DFT results

Formula, Symmetry, Case, experiment, Theory, Remark, Result
In2AsP, P1, -, -, GFN1-xTB (tight binding), -, volume 27.2 Å³/atom
Cs3H2F, Cmcm, -, -, DFT (PBEsol), -, electron effective mass 0.62 m_e
Nb5Se4, I4/m, on the lattice of Hf5Se4, -, DFT (r2SCAN), -, density of states within about 0.2 eV of the Fermi level 0.526 states/eV per atom; shear modulus (Hill average) 44.01 GPa; Young's modulus (Hill average) 100.7 GPa; elastic constant C11 93.37 GPa; elastic constant C12 36.13 GPa; elastic constant C13 12.57 GPa
CaAsP, Pna21, -, -, DFT (PBEsol), -, theoretical band gap 0.96 eV
Fe3Pt12Cu, P4/mmm, -, -, r2SCAN+rVV10, not the ground state, density of states within about 0.4 eV of the Fermi level 0.750 states/eV per atom; spin polarisation near the Fermi level -14.14 %; largest spin moment on one atom 3.566 μB
Hf4ZrBN4, I4/m, -, -, SCAN+rVV10, -, density of states within about 0.2 eV of the Fermi level 0.231 states/eV per atom
WS2, P-6m2, -0.75% biaxial strain in the (0001) plane, "WS2 (single-layer 2H, P63/mmc): hole mass 0.45 m_e (monolayer, doped, 85 K, ARPES); unstrained WS2 (P63/mmc): smallest direct gap 1.98 eV (300 K, A exciton transition energy, exciton binding not added)", HSE06+D3, -, "theoretical smallest direct gap 2.494 eV; hole mass (harmonic mean over directions) 0.735 m_e; energy relative to the unstrained cell 1.967 meV/atom; mean in-plane stress, positive in tension -2.429 GPa"
W3Mo3Pt2, P-4m2, -, -, LAK, -, theoretical band gap 0.00 eV
Sr3NiN3, Cmcm, -, -, N12, -, magnetic moment 0.00 μB/atom
CaIn2GeO6, R3, R3 order with 60% unlike pairs, -, MACE-MPA-0 (machine-learned potential), -, shear modulus (Hill average) 55.03 GPa; Young's modulus (Hill average) 138.7 GPa; highest zone-centre vibration of the computed cell 638.0 cm⁻¹; energy relative to the R-3 order with 40% unlike pairs 40.22 meV/atom; Poisson's ratio (Hill average) 0.260; longitudinal speed of sound in a polycrystal 5.564 km/s
AgCo4, I4/m, +1.5% biaxial strain in the (001) plane, -, DFT (r2SCAN), -, density of states within about 0.2 eV of the Fermi level 0.785 states/eV per atom; spin polarisation near the Fermi level -68.51 %; largest spin moment on one atom 1.897 μB
cubic barium titanium oxide, Pm-3m, -2.4% biaxial strain in the (001) plane, unstrained BaTiO3 (P4mm): electron mass 6.5 m_e, DFT (LDA), -, electron effective mass 0.55 m_e
Sr2SeI2, R-3m, -, -, SevenNet-0+D3(BJ) (machine-learned potential), -, formation energy -2.07 eV/atom
Gd4PdO7, C2/m, -, -, DFT (PBEsol), -, volume 13.5 Å³/atom
Hf3Zr3PtSb2, P-62m, -, -, DFT (r2SCAN), -, density of states within about 0.2 eV of the Fermi level 0.562 states/eV per atom
Au5AgSb, P4/mmm, -, -, PET-OMat-S (machine-learned potential), -, elastic constant C44 20.16 GPa; Poisson's ratio (Hill average) 0.427; longitudinal speed of sound in a polycrystal 2.841 km/s; transverse speed of sound in a polycrystal 1.013 km/s; elastic Debye temperature 125.8 K
NbRh3, P63/mmc, -, -, DFT (r2SCAN), -, bulk modulus 273 GPa
CoP2 (cobalt diphosphide), Pa-3, -, -, PET-OMat-S (machine-learned potential), -, formation energy -0.34 eV/atom
Si2SO3, C2, C2 order with 38% unlike pairs, -, DFT (PBEsol), -, volume 16.1 Å³/atom
Sr2Au2PAs, P-6m2, +2.4% uniaxial strain along [11-20], -, PBEsol+D3, -, "energy relative to the unstrained cell 5.208 meV/atom; uniaxial stress, positive in tension 3.047 GPa"
LiNaBi2Se4, P2/m, -, -, DFT (PBEsol), -, elastic Debye temperature 215.1 K
K2BaCd2S4, C2/m, -, -, PET-MAD-S 1.6 (machine-learned potential), -, shear modulus (Hill average) 12.27 GPa; Young's modulus (Hill average) 31.18 GPa; Poisson's ratio (Hill average) 0.271; longitudinal speed of sound in a polycrystal 3.358 km/s; transverse speed of sound in a polycrystal 1.883 km/s; elastic Debye temperature 200.1 K
BiSbS3, Cc, -, -, hybrid DFT (HSE06), -, theoretical band gap 1.03 eV
LaYSi2O7, C2, C2 order with 100% unlike pairs, -, SevenNet-l3i5 (machine-learned potential), -, volume 14.1 Å³/atom
MgAgAs-type ScAuSn, -, -, -, hybrid DFT (HSE06), -, theoretical smallest direct gap 1.722 eV
C14H4S12, P-1, +3% uniaxial strain along [010], -, rVV10, -, electron effective mass 2.58 m_e
GaHfZr2N4, P2/m, on the lattice of ScHfZr2N4, -, SevenNet-l3i5 (machine-learned potential), -, shear modulus (Hill average) 85.72 GPa; Young's modulus (Hill average) 227.2 GPa; Poisson's ratio (Hill average) 0.326; longitudinal speed of sound in a polycrystal 6.252 km/s; transverse speed of sound in a polycrystal 3.180 km/s; elastic Debye temperature 464.5 K
Ge3SeTe2, Pmmn, +2% biaxial strain in the (100) plane, -, DFT (r2SCAN), -, volume 26.7 Å³/atom
TiAl5TaCr2, Cm, -, -, optPBE-vdW, doubtful: it includes the strain energy of another functional's geometry, formation energy -0.14 eV/atom
CsIrS2, P63/mmc, -, -, DFT (PBEsol), -, elastic constant C13 42.62 GPa; elastic constant C33 98.30 GPa; elastic constant C44 37.85 GPa; Poisson's ratio (Hill average) 0.260; longitudinal speed of sound in a polycrystal 4.268 km/s; transverse speed of sound in a polycrystal 2.429 km/s
C10H12N2O4, P-1, -, "volume 9.23 Å³/atom (294 K, diffraction)", rVV10, -, volume 8.6 Å³/atom
Rb4KI5, Immm, -, -, DFT (r2SCAN), -, bulk modulus 11 GPa